compound & space group & system & method & remark & result & measured \\
\hline
ordered Ga$_{0.5}$In$_{0.5}$N & Pm & - & DFT-PBEsol & - & volume 11 Å³ per atom & - \\
NdS & Fm-3m & +2% biaxial strain in the (001) plane, other dimensions held & DFT-PBE & - & theoretical band gap 0.0 eV & unstrained NdS (NaCl type, Fm-3m): band gap 0 eV (a metal, no gap) \\
Bi1 Br1 Ta1 & R3m & P = 1 GPa & rev-vdW-DF2 & - & volume 24 Å³ per atom & - \\
Hf2 Si4 Ta1 V1 & Pmmm & - & DFT-PBE & - & formation energy -0.3 eV per atom & - \\
ordered Ba$_{0.5}$Sr$_{0.5}$O & P4/mmm & - & GW (G0W0@PBE) & - & theoretical band gap 3.6 eV & - \\
Al1 Ga2 O6 Sc1 & R3 & - & WC & - & theoretical band gap 3.8 eV & - \\
N3 Ta2 V1 & P$\bar{6}$ & - & DFT (LDA) & - & volume 10 Å³ per atom & - \\
alpha-quartz germanium dioxide & - & -2% isotropic strain within the (10$\bar{1}$0) plane & DFT-PBE & - & volume 14 Å³ per atom & unstrained GeO2 (P3221): volume 13.53 Å³/atom (diffraction) \\
Co1 Ge2 Ti1 & Pmn2$_1$ & - & DFT-PBE & - & density of states within about 0.2 eV of the Fermi level 0.649 states/eV per atom & - \\
GaSBr & Pmmn & - & rev-vdW-DF2 & - & lowest optical phonon at the zone centre (negative if imaginary) -51.64 cm⁻¹ & - \\
SnSiO4 & F-43m & - & HSE06@PBE & - & theoretical smallest direct gap 4.695 eV & - \\
wurtzite cadmium selenide & P6$_3$mc & - & PW91 & - & elastic constant C33 75.65 GPa; elastic constant C44 12.86 GPa; Poisson's ratio (Hill average) 0.354; longitudinal speed of sound in a polycrystal 3.493 km/s; transverse speed of sound in a polycrystal 1.662 km/s; elastic Debye temperature 180.2 K & C33 84.51 GPa (single crystal, 300 K), C44 13.2 GPa (at room temperature, on a single crystal), Poisson's ratio 0.38 (polycrystal, 295 K, from pulse-echo speeds of sound), longitudinal speed of sound 3.68 km/s (polycrystal, 295 K, ultrasonic pulse-echo), transverse speed of sound 1.622 km/s (polycrystal, 295 K, ultrasonic pulse-echo), Debye temperature 181 K \\
Al1 Mn1 Zr2 & Fm$\bar{3}$m & - & PET-OMat-S (machine-learned potential) & - & shear modulus (Hill average) 32.72 GPa; Young's modulus (Hill average) 90.26 GPa; elastic constant C11 158.9 GPa; elastic constant C12 107.4 GPa; elastic constant C44 38.40 GPa; Poisson's ratio (Hill average) 0.379 & - \\
paraelectric LiNbO3 & R-3c & +1% biaxial strain in the (0001) plane, other dimensions held & DFT-PBE & - & mean distance to the nearest neighbour 2.007 Å; shortest distance from Li to its first shell of neighbours 2.029 Å; longest distance from Li to its first shell of neighbours 2.029 Å & - \\
Al2 Ga3 In1 N6 & P$\bar{4}$m2 & -1.5% isotropic strain within the (110) plane & PET-OMat-S (machine-learned potential) & - & volume 12 Å³ per atom & - \\
C3 Pb1 Si2 & P3m1 & - & DFT-PBE & without LO-TO splitting & highest zone-center phonon frequency 862 cm⁻¹ & - \\
Al8 Mo1 Ti3 & Amm2 & - & MACE-MPA-0 (machine-learned potential) & - & bulk modulus 131 GPa & - \\
Eu1 Pb1 Te2 & R$\bar{3}$m & +1.6% [0001] uniaxial strain, lateral dimensions fixed & DFT-PBE & - & largest spin moment on one atom 6.642 μB; energy relative to the unstrained cell 1.239 meV/atom; uniaxial stress, positive in tension 0.859 GPa & - \\
L21 VCo$_2$Al & - & - & DFT-PBEsol & - & net magnetic moment 0.5 μB per atom & saturation moment per atom 0.46 μB (L2_1) \\
Cd2SeTe & P3m1 & - & DFT-PBEsol & - & bulk modulus 46 GPa & - \\
SiGe & P3m1 & +1.5% biaxial strain in the (0001) plane & Tersoff (force field) & - & energy relative to the unstrained cell 5.848 meV/atom; mean in-plane stress, positive in tension 2.869 GPa & - \\
Cd2 Mg1 Se3 & P3m1 & ordered, space group P3m1, 33% unlike pairs & DFT-PBEsol & doubtful: it includes the strain energy of another functional's geometry & formation energy -0.8 eV per atom & - \\
Hf1 Mo1 Se6 Zr1 & - & ultrathin sheet & hybrid DFT (HSE06) & doubtful: the k-mesh, or the interpolation on it, may be too coarse & net magnetic moment 0.2 μB per atom & - \\
FePd (iron palladium) & Pm$\bar{3}$m & - & DFT-PBE & not the ground state; without LO-TO splitting & highest zone-center phonon frequency 170 cm⁻¹ & - \\